According to PET-MAD, anharmonic (SCPH), static frequency at 300 K, on a structure that the potential relaxed and DFT didn't, SrCu2O2 (space group I41/amd) (temperature: 300) has a static-limit frequency of the softest q = 0 optical phonon at 300 K from SCPH with a machine-learned force field of 58 cm⁻¹.
At the r²SCAN level, CrTi₄N₅ (space group I4/mmm) shows a mean atomic volume of 9.4 A^3/atom.
At the r2SCAN+rVV10 level, Hg₂P₃Cl (space group C2/c) shows a magnetic moment per atom of 0.00 μB per atom.
At the HSE06 level, Sr₂LaTa₃O₁₁ (space group Immm) shows a ΔHf of -3.21 eV/atom.
According to r²SCAN, the (11-21) surface of ThPtAl (space group P-62m) has a surface energy σ of 1.41 J m-2.
At the r²SCAN level, HfO₂ (space group Pbcn) shows a magnetic moment per atom of 0.00 μB per atom.
At the r²SCAN level, Sc₃GeTe₂ (space group R-3m) shows a ρ_calc of 5.30 g cm⁻³, an energy relative to the most stable decomposition products of -6 meV/atom, a cohesion energy of 4.68 eV/atom and a density of states at the Fermi level of 0.52 per eV per atom.
According to isotropic Eliashberg theory in r2SCAN, Ca₂Er₃Te₆ (space group C2/m) has a Tc (isotropic Migdal–Eliashberg) of 0.0 K.
According to r2SCAN+rVV10, BaMgGe (space group P4/nmm) has a mean atomic volume of 28.3 A^3/atom. When it is measured, the volume is 28.42 Å³/atom (diffraction).
At the r2SCAN, with independent particles level, Pr2Co2GaC (space group Immm) shows a film extinction coefficient at 193 nm of 1.92, an index of refraction of the film at 193 nm of 1.38 and a thickness needed to block 193 nm light to OD 3 of 57 nm.
According to HSE06, CuHgInTe₃ (space group Cm) has a mean atomic volume of 32.1 A^3/atom.
At the Ziman's formula (on r2SCAN's electron-phonon coupling, with PBEsol's spin-orbit correction) level, Ba₃Ir (space group P6₃/mcm) shows a phonon-limited TCR at 300 K (r2SCAN, including any SOC correction) of 0.337 % per K.
At the r²SCAN level, the (10-10) facet of Ti₅Ga₃B (space group P6₃/mcm) shows a surface energy σ of 1.98 J m-2.
At the r²SCAN level, Y₃MnCo₈ (space group R3m) shows a ratio of the second-largest to the largest principal plasma energy of 1, a flat-surface solar absorptance of 39 %, a visible light transmittance of a film 10 nm thick of 19 %, a −Re(ε)/Im(ε) at a wavelength of 633 nm of 0.12, a R at 633 nm of 59 % and a reflectance difference between polarizations at 633 nm of 2 points.
According to r²SCAN, the (011) facet of CaRhIn₄ (space group Pmma) has an electron work function of 3.15 eV.
According to r2SCAN+U, with HSE06's ε∞, FeSb₃(PO₄)₆ (space group R3) has a highest zone-centre vibrational frequency including the LO shift of 1284 cm⁻¹ and a dielectric factor 1/ε∞ − 1/ε0 in the Fröhlich coupling of 0.212.
At the r2SCAN+rVV10 level, ordered SnTe₀.₂₅S₀.₇₅ (space group P-1) shows a mean atomic volume of 26.9 A^3/atom.
At the HSE06 level, CsH₂PO₂ (space group Pnma) shows a theoretical Eg^dir of 6.84 eV.
According to AMSET (on r2SCAN's bands), GeSe₂ (space group Fdd2) has a photodiode electron mobility μn of 9.8 cm2/V·s and a mobility μp of holes in the photodiode material of 1.2 cm2/V·s.
At the r²SCAN level, ScTa₅C₅ (space group C2/m) shows a ρ_calc of 12.64 g cm⁻³, an energy relative to the most stable decomposition products of 28 meV/atom, a cohesion energy of 8.19 eV/atom and a density of states at the Fermi level of 0.27 per eV per atom.
According to Meep, on r2SCAN, V3Co20B6 (space group Fm-3m) has a wire-grid polarizer extinction ratio at 365 nm of 33.8 dB and a wire-grid transmittance T at λ = 365 nm of 68 %.
According to DD-RSH-CAM with spin-orbit coupling, monoclinic AlNbO₄ has a theoretical DD-RSH-CAM minimum direct gap minus fundamental gap of 0.26 eV.
According to r²SCAN, Sb4S3 (space group Pnma) has a magnetic moment per atom of 0.00 μB per atom.
At the perturbation theory (r2SCAN) level, Ruddlesden-Popper Ba2SnO4 (space group I4/mmm) shows an AMSET input high-frequency relative permittivity of 4.0.
According to r2SCAN+rVV10, SrGdBi (space group I4/mmm) has a largest site-resolved magnetic moment of 7.65 μB, a magnetization of 0.92 T, a magnitude of the spin polarisation P at the Fermi energy of 40 % and a lowest energy among non-FM spin configurations, referenced to FM of 7 meV per magnetic atom.
At the HSE06 level, Gd₂HgO₄ (space group P-3m1) (temperature: 300) (remark: without scattering by spins) shows a HSE06 BTE lattice thermal conductivity κL in the best-conducting direction at 300 K of 5.76 W/m-K, a HSE06-BTE average κ_lat at 300 K with no isotope scattering of 5.67 W/m-K, a HSE06 lattice thermal conductivity in the a direction at 300 K from the phonon BTE of 5.57 W/m-K, a BTE-calculated LTC along the b axis at 300 K using HSE06 of 5.57 W/m-K and a lattice thermal conductivity along the c axis at 300 K (BTE, HSE06) of 5.76 W/m-K.
At the a photodiode's simulation (drift-diffusion, with HSE06's gap and AMSET on r2SCAN's bands) level, spinel CdAl₂O₄ shows a bandwidth-efficiency product (BEP) of 0.00 GHz and a QE (λ = 355 nm) of 0.00 %.
At the r²SCAN level, Hf₂Ge (space group I4/mcm) shows a ρ_calc of 12.39 g cm⁻³, an energy relative to the most stable decomposition products of -55 meV/atom and a density of states at the Fermi level of 0.37 per eV per atom.
According to r2SCAN+rVV10, orthorhombic Ag₂SO₄ (space group Fddd) has a ΔHf of -1.01 eV/atom. Experiment gives it a formation enthalpy of -1.056 eV/atom (298 K).
At the HSE06 level, BaSiO₃ (space group I4₁/a) shows a magnetic moment per atom of 0.00 μB per atom.
At the r2SCAN, with independent particles level, CsPaO₃ (space group Pm-3m) (gap: own, wavelength: 450, height: 90) shows a maximum principal index of refraction at λ = 450 nm of 2.34.
At the r²SCAN level, the (001) facet of KHf₃Te₆ (space group C2/m) shows an electron work function of 2.18 eV.